{"compound": "Ti3Sn", "space_group": "Pm-3m", "method": "HSE", "electronic DOS in a window of about ±0.4 eV centered on the Fermi energy [states/eV per atom]": 0.860}
{"compound": "Ca3IrSn3", "space_group": "P-1", "system": "neutral Ca interstitial, 28-atom cell", "method": "GGA-PBEsol", "electronic DOS in a window of about ±0.4 eV centered on the Fermi energy [states/eV per atom]": 0.412}
{"compound": "CoAl7Pd4", "space_group": "Immm", "system": "close pair", "method": "MACE-MPA-0 (machine-learned potential)", "E(pair) − E(isolated defects) [eV]": -0.121}
{"compound": "Mn3RuS6", "space_group": "R-3", "system": "neutral V_Mn center (site 1 of 2), 30-atom cell", "method": "r²SCAN", "remark": "not the ground state; doubtful", "electronic DOS in a window of about ±0.4 eV centered on the Fermi energy [states/eV per atom]": 0.403, "spin polarisation in the vicinity of the Fermi level [%]": 77.77, "total spin moment per cell [μ_B]": 26, "largest local magnetic moment (spin contribution) [μ_B]": 4.007}
{"compound": "AlFeNaH6", "space_group": "P312", "method": "PBEsol+DMFT", "largest persistent d-electron local moment in the paramagnet [μ_B]": 0.046, "instantaneous d-shell moment (maximum over sites) [μ_B]": 1.292}
{"compound": "Hf3Rh2Al3", "space_group": "P-62m", "system": "neutral H interstitial, 24-atom cell", "method": "optB86b-vdW", "electronic DOS in a window of about ±0.4 eV centered on the Fermi energy [states/eV per atom]": 0.451}
{"compound": "Y3C", "system": "film with its surfaces parallel to the (11-20) planes, about 7 Å thick, with Sc for the outermost Y", "method": "HSE", "work function [eV]": 2.8}
{"compound": "Sn3TiSr", "space_group": "P63/mmc", "system": "Nb_Ti center, 1 in 6", "method": "HISS", "electronic DOS in a window of about ±0.4 eV centered on the Fermi energy [states/eV per atom]": 0.364}
{"compound": "Zn2Cd2Se3Te", "space_group": "C2", "system": "As_Te center, 1 in 4", "method": "r²SCAN", "cell parameter a [Å]": 13.29, "b lattice parameter [Å]": 5.976, "lattice constant c [Å]": 5.982, "⟨d⟩ from the doped site to its 4 NNs [Å]": 2.510, "ΔV_atom/V_atom [%]": -1.497}
{"compound": "Zn2Pd9Hf", "space_group": "P4/mmm", "system": "Ag_Pd center (site 2 of 4), 1 in 36", "method": "GGA-PBEsol", "energy of substitution [eV]": 0.1}
{"compound": "Bi3Nd2SbO8I2", "space_group": "I4mm", "method": "GGA-PBEsol", "average volume per atom [Å^3/atom]": 18}
{"compound": "MnScGe", "space_group": "P31m", "system": "neutral C_i center, 27-atom cell", "method": "HSE", "electronic DOS in a window of about ±0.4 eV centered on the Fermi energy [states/eV per atom]": 0.348, "spin polarisation in the vicinity of the Fermi level [%]": -47.78, "total spin moment per cell [μ_B]": 34.51, "largest local magnetic moment (spin contribution) [μ_B]": 4.104}
{"compound": "AgNi2Co3(11-20) slab", "space_group": "P-6m2", "system": "7.6 Å film", "method": "BEEF-vdW", "work function [eV]": 4.5}
{"compound": "Ruddlesden-Popper distrontium titanate", "system": "Te_Ti center, 1 in 5", "expt.": "undoped Sr2TiO4 (Ruddlesden-Popper n=1 layered perovskite, tetragonal, I4/mmm): band gap 3.33 eV (powder, UV-Vis diffuse reflectance)", "method": "HSE", "calculated maximum bandgap in the neighbourhood of the Fermi energy [eV]": 2.150, "calculated HOMO-LUMO gap [eV]": 1.782}
{"compound": "Ni6MnSb", "space_group": "P-6m2", "system": "Ag_Ni center (site 2 of 2), 1 in 18", "method": "GGA-PBEsol", "remark": "not the ground state", "electronic DOS in a window of about ±0.4 eV centered on the Fermi energy [states/eV per atom]": 1.018, "spin polarisation in the vicinity of the Fermi level [%]": 4.38, "total spin moment per cell [μ_B]": 13.82, "largest local magnetic moment (spin contribution) [μ_B]": 3.458}
{"compound": "beta-RbCrCl3", "space_group": "C2/m", "system": "(100) surface, 12.0 Å film", "method": "r2SCAN+rVV10", "remark": "not the ground state", "EA [eV]": 2.8}